When PdCu (Pm-3m) is measured, the volume is 13.34 Å³/atom (diffraction). According to PET-OMat-S (machine-learned potential), B2 PdCu (space group Pm-3m) has a volume of 14 Å³/atom.
Measurements on unstrained LaS (Fm-3m) find a volume of 24.24 Å³/atom (diffraction). At the GGA-PBEsol level, NaCl-type lanthanum monosulphide (under biaxial strain of +2% in the (001) plane) shows a volume of 25 Å³/atom.
In experiments on unstrained La (Fm-3m), the volume is 37.13 Å³/atom (diffraction). According to GGA-PBE, fcc La (space group Fm-3m) (-2% biaxial strain in the (001) plane) has a volume of 36 Å³/atom.
In experiments on NaCl (Fm-3m), the volume is 22.19 Å³/atom (diffraction). At the PBEsol+D3 level, table salt (NaCl) shows a volume of 22 Å³/atom.
As measured, V (Im-3m) at ambient pressure has a volume of 13.88 Å³/atom (diffraction). According to LDA, bcc vanadium metal (at 12 gigapascals) has a volume of 12 Å³/atom.
When AuMg (Pm-3m) is measured, the volume is 17.31 Å³/atom (diffraction). According to GGA-PBEsol, B2 AuMg (space group #221) has a volume of 17 Å³/atom.
At the r²SCAN level, MoAl<sub>2</sub> (space group #191) shows a volume of 15 Å³/atom.
In the lab, CdSe (P63mc) shows a volume of 28.05 Å³/atom (diffraction). According to AM05, cadmium(II) selenide (CdSe) (space group #194) has a volume of 23 Å³/atom.
In experiments on InI (Cmcm), the volume is 37.35 Å³/atom (diffraction). According to GGA-PBEsol, indium monoiodide (InI) (space group #63) has a volume of 35 Å³/atom.
When unstrained TiN (Fm-3m) is measured, the volume is 9.51 Å³/atom (diffraction). At the MEAM (force field) level, rock-salt TiN (space group Fm-3m) (-1% uniaxial strain along [111]) shows a volume of 9 Å³/atom.
When Na2Se (Fm-3m) is measured, the volume is 26.31 Å³/atom (diffraction). At the PET-OMAD-S (machine-learned potential) level, antifluorite disodium selenide (space group #225) shows a volume of 26 Å³/atom.
Measurements on ZrRu (Pm-3m) find a volume of 17.16 Å³/atom (diffraction). According to GGA-PBEsol, B2 ZrRu has a volume of 17 Å³/atom.